At the GGA-PBEsol level, inverse spinel iron(II,III) oxide (at 15 GPa) (remark: doubtful: the run may have ended in a false, metastable or unconverged electronic or spin state; without LO-TO splitting) shows a highest zone-center phonon frequency of 679 cm-1. Experimentally, Fe3O4 (cubic spinel (above Verwey transition), Fd-3m) at ambient pressure has a highest zone-centre phonon of 670 cm⁻¹ (single crystal, 150 K, polarized Raman scattering).
According to GGA-PBEsol, PdSnS2 in R-3m (on the lattice of PdSnSe2) has a computed band gap of 0.00 eV.